zinc-blende boron nitride, biaxial ε_∥ = +1.5%, (111) plane / r2SCAN / calculated band gap E_g 4.90 eV [measured: unstrained BN (zincblende, F-43m): band gap 6.4 eV (300 K)]
Sn3CdO4 [C2/m], +1.2% biaxial strain in the (001) plane / LDA / calculated band gap E_g 0.64 eV
ε-indium monoselenide [P-6m2] / revPBE+D3 / calculated band gap E_g 0.38 eV [measured: band gap 1.31 eV (4 K, near-band-edge photoluminescence peak)]
Sn6Te5Se [Amm2] / LDA+SOC / calculated band gap E_g 0.00 eV
Co2MoVP4 [P-6m2], under uniaxial strain of +3% in the [0001] direction, other dimensions fixed / LDA / calculated band gap E_g 0.00 eV
ordered Cd0.5Zn0.5In2O4 [F-43m] / MS2 / calculated band gap E_g 1.28 eV
bismuth scandate (BiScO3) [P4mm] / PBEsol / calculated band gap E_g 1.27 eV
TiCr2Si6 [C222] / rSCAN / calculated band gap E_g 0.00 eV
MoSTe [P-3m1] / LDA (remark: doubtful: so small a gap may close between the k-points) / calculated band gap E_g 0.03 eV
ZrMoCN [P3m1], [0001] axis strained uniaxially by -1.5% / LDA / calculated band gap E_g 0.00 eV
CrVSb2 [P-3m1] / PBEsol / calculated band gap E_g 0.00 eV
β-manganese dioxide, -1.5% biaxial strain in (001), no Poisson relaxation / r2SCAN / calculated band gap E_g 0.34 eV [measured: unstrained MnO2 (β, P42/mnm): band gap 0.26 eV]
ordered WSe0.5Te1.5 [P3m1], biaxial ε_∥ = -0.8%, (0001) plane / LDA (VWN) / calculated band gap E_g 0.62 eV
ordered Ta0.25Nb0.75As0.5P0.5 [Pmm2], [001] axis strained uniaxially by +2.4% / r²SCAN+rVV10 / calculated band gap E_g 0.00 eV
ordered Cd0.5Zn0.5S0.5Se0.5 [P3m1], using the HgZnSSe cell parameters / HSE06@PBE / calculated band gap E_g 2.15 eV [measured: Cd0.5Zn0.5S0.5Se0.5 (wurtzite, P63mc): band gap 2.45 eV (film, 300 K, optical transmission)]
ordered Hf0.5Zr0.5O2 [P-4m2], biaxial ε_∥ = +3.6%, (001) plane / GW (G₀W₀@PBE) / calculated band gap E_g 5.04 eV
ordered Hf0.5Zr0.5Ta0.5Nb0.5O4 [Cmm2], using the HfTaNbTiO8 cell parameters / BLYP / calculated band gap E_g 0.00 eV
NbWGe2Si2 [Cm], biaxial ε_∥ = -2%, (001) plane / PBEsol / calculated band gap E_g 0.00 eV
ordered InP0.75As0.25 [Cm], biaxial ε_∥ = +1.5%, (001) plane / PBEsol / calculated band gap E_g 0.19 eV
ZrWMo2N4 [P2/m], -1.5% uniaxial strain along [010] / r2SCAN / calculated band gap E_g 0.00 eV
lonsdaleite (carbon) [P6_3/mmc] / HSE06 / calculated band gap E_g 4.35 eV [measured: C (diamond, Fd-3m): band gap 5.4 eV (0 K)]
Li4BaN2 [I41/amd], -0.5% biaxial strain in the (110) plane / PBEsol / calculated band gap E_g 0.69 eV
ordered Sc0.5Al0.5N [P4/mmm], biaxial ε_∥ = -1%, (001) plane / GW (G₀W₀@PBE) / calculated band gap E_g 1.71 eV
InGa2PBi2 [P3m1] / PBEsol / calculated band gap E_g 0.00 eV
TaVSe5 [Pm], external pressure of 1.5 GPa / rev-vdW-DF2 / calculated band gap E_g 0.00 eV
LuScSi2O7 [C2] / PBE / calculated band gap E_g 4.65 eV
NaCl-type rubidium hydride / PBEsol / calculated band gap E_g 2.70 eV [measured: band gap 4.91 eV (powder, optical transmission)]
tetragonal lead titanate, [100] axis strained uniaxially by +3% / HSE06 / calculated band gap E_g 3.22 eV
ordered W0.25Mo0.75S2 [P-6m2], biaxial ε_∥ = -0.8%, (0001) plane / optB88-vdW / calculated band gap E_g 0.90 eV
ordered CdSe0.5Te0.5 [P-4m2] / PBE0@PBE / calculated band gap E_g 1.99 eV
NaYSe2 [R-3m] / HSE06 / calculated band gap E_g 2.79 eV
Nb2Ta3Ru3 [R-3m], external pressure of 12 GPa / PW91 / calculated band gap E_g 0.00 eV